Simulation summary

1. SrCaNF [R3m]: HSE06 calculated largest gap near E_F 2.871 eV, calculated occupied-unoccupied gap 2.871 eV
2. BiSbTe3 [Pmn21], Sn substituting for Bi (6-fold site), 1 in 8: HSE06+D3(BJ) calculated largest gap near E_F 0.662 eV, calculated occupied-unoccupied gap 0.000 eV
3. Sr2Sc2O5 [C2/m], neutral O monovacancy (V(O)) (3-fold site), 36-atom host supercell: HSE06 calculated largest gap near E_F 2.950 eV, calculated occupied-unoccupied gap 2.063 eV
4. RbK2IrH6 [Fm-3m]: TPSS calculated largest gap near E_F 3.599 eV, calculated occupied-unoccupied gap 3.599 eV
5. 1T-HfS2 [P-3m1], Zn substituting for Hf, 1 in 9: DSH (remark: doubtful: the moment doesn't fit the electron count, so bands are partly filled on this k-mesh) calculated largest gap near E_F 1.316 eV, calculated occupied-unoccupied gap 0.000 eV, total spin moment m_s of the cell 1.5 μ_B, largest atomic spin magnetic moment 0.126 μ_B [measured: undoped HfS2 (1T, CdI2-type, P-3m1): band gap 1.99 eV (300 K, optical absorption)]
6. hexagonal LiO [P6_3/mmc]: r2SCAN calculated largest gap near E_F 2.704 eV, calculated occupied-unoccupied gap 2.704 eV [measured: optical gap 3.0 eV (powder, 295 K, UV/Vis diffuse reflectance)]
7. diamond (C): PBEsol calculated largest gap near E_F 4.022 eV, calculated occupied-unoccupied gap 4.022 eV [measured: band gap 5.5 eV (diamond, bulk)]
8. Zr3Ni4Bi2Sb2 [Fmm2], vanadium substitutional on Zr (site 2 of 2), site fraction 1/9: PBEsol (remark: doubtful: the moment doesn't fit the electron count, so bands are partly filled on this k-mesh) calculated largest gap near E_F 0.400 eV, calculated occupied-unoccupied gap 0.000 eV
9. InGa2P2Sb [Cm]: r2SCAN calculated largest gap near E_F 0.811 eV, calculated occupied-unoccupied gap 0.811 eV
10. ordered Rb0.4Na0.6Br [C2/m]: vdW-DF2 calculated largest gap near E_F 3.679 eV, calculated occupied-unoccupied gap 3.679 eV
11. GaAlBAs3 [Cm], Sn substituting for As (site 1 of 3), 1 in 18: HSE12s calculated largest gap near E_F 0.662 eV, calculated occupied-unoccupied gap 0.000 eV
12. Cd2Zn4S3Se3 [P3m1], Sb substitutional on S (Sb(S)) (site 1 of 3), site fraction 1/12: r2SCAN+rVV10 (remark: doubtful: the moment doesn't fit the electron count, so bands are partly filled on this k-mesh) calculated largest gap near E_F 0.844 eV, calculated occupied-unoccupied gap 0.000 eV
13. HfSnSSe3, neutral S-on-Sn antisite in a sheet, 24-atom cell: HSE06 calculated largest gap near E_F 1.346 eV, calculated occupied-unoccupied gap 1.346 eV
14. YSc6InN8 [P4/mmm], neutral In-on-Sc antisite (In(Sc)) (site 2 of 3), 32-atom host supercell: HSE06 (remark: doubtful) calculated largest gap near E_F 1.311 eV
15. CdI2-type SiS2, Ir substitutional on Si (Ir(Si)), site fraction 1/9: LDA calculated largest gap near E_F 1.417 eV, calculated occupied-unoccupied gap 0.000 eV
16. In2AlBP4 [Amm2]: r2SCAN+SOC calculated largest gap near E_F 0.543 eV, calculated occupied-unoccupied gap 0.543 eV
17. ordered In0.75Al0.25As [I-42m]: r2SCAN calculated largest gap near E_F 0.672 eV, calculated occupied-unoccupied gap 0.672 eV
18. hexagonal delafossite YCuO2: HSE06+SOC calculated largest gap near E_F 3.955 eV, calculated occupied-unoccupied gap 3.955 eV [measured: YCuO2 (phase not stated): optical gap 3.5 eV]
19. BeHg6Te7 [R3], neutral Cu interstitial (Cu(i)), 28-atom host supercell: HSE06 calculated largest gap near E_F 0.294 eV, calculated occupied-unoccupied gap 0.000 eV
20. MgCdZnSe3 [P63mc], neutral Zn-on-Cd antisite, 36-atom cell: HSE06 calculated largest gap near E_F 2.118 eV, calculated occupied-unoccupied gap 2.118 eV
21. ScNbO4 [Pnc2]: SCAN+rVV10 calculated largest gap near E_F 3.790 eV, calculated occupied-unoccupied gap 3.790 eV [measured: ScNbO4 (monoclinic wolframite-type, P2/c): band gap 4.8 eV (powder, UV-vis diffuse reflectance)]
22. Sb3AsSe6 [P2_1/m], Bi substitutional on As (Bi(As)), site fraction 1/4: r2SCAN+D3(BJ) calculated largest gap near E_F 0.303 eV, calculated occupied-unoccupied gap 0.303 eV
23. Sr4HfO6 [R-3c]: HSE06 calculated largest gap near E_F 5.367 eV, calculated occupied-unoccupied gap 5.367 eV
24. La3ScO6 [Amm2], neutral Sc-on-La antisite (Sc(La)) (site 2 of 2), 30-atom host supercell: r2SCAN calculated largest gap near E_F 3.853 eV, calculated occupied-unoccupied gap 3.853 eV
25. La2TaNbO8 [P2], Lu substitutional on La (Lu(La)) (site 1 of 2), site fraction 1/4: r2SCAN calculated largest gap near E_F 3.954 eV, calculated occupied-unoccupied gap 3.954 eV
26. KCuTe [P6_3/mmc], Pb substitutional on Cu (Pb(Cu)), site fraction 1/8: rev-vdW-DF2 (remark: doubtful: the moment doesn't fit the electron count, so bands are partly filled on this k-mesh) calculated largest gap near E_F 0.312 eV, calculated occupied-unoccupied gap 0.000 eV
27. CaI2 [R-3m], S substituting for I, 1 in 24: HSE06+D3 calculated largest gap near E_F 3.141 eV, calculated occupied-unoccupied gap 1.543 eV, total spin moment m_s of the cell 1 μ_B [measured: undoped CaI2 (P-3m1): band gap 6.0 eV]
28. CsNaTiO3 [Cmcm], S substitutional on O (S(O)) (6-fold site), site fraction 1/18: HSE06 calculated largest gap near E_F 4.398 eV, calculated occupied-unoccupied gap 4.398 eV
29. Mg3Y2Si3N8 [Pm]: r2SCAN+rVV10 calculated largest gap near E_F 1.540 eV, calculated occupied-unoccupied gap 1.540 eV
30. Al8N7P [Cm], neutral Al monovacancy (V(Al)) (site 2 of 8), 32-atom host supercell: DD-r2SCANH (remark: doubtful) calculated largest gap near E_F 1.121 eV, total spin moment m_s of the cell 0.000 μ_B, largest atomic spin magnetic moment 0.000 μ_B
31. Cd2Hg4ZnTe7 [Cm]: HSE06 calculated largest gap near E_F 0.406 eV, calculated occupied-unoccupied gap 0.406 eV
32. In2GaP3 [R3], Pb substitutional on In (Pb(In)) (site 2 of 2), site fraction 1/16: r2SCAN calculated largest gap near E_F 0.880 eV, calculated occupied-unoccupied gap 0.000 eV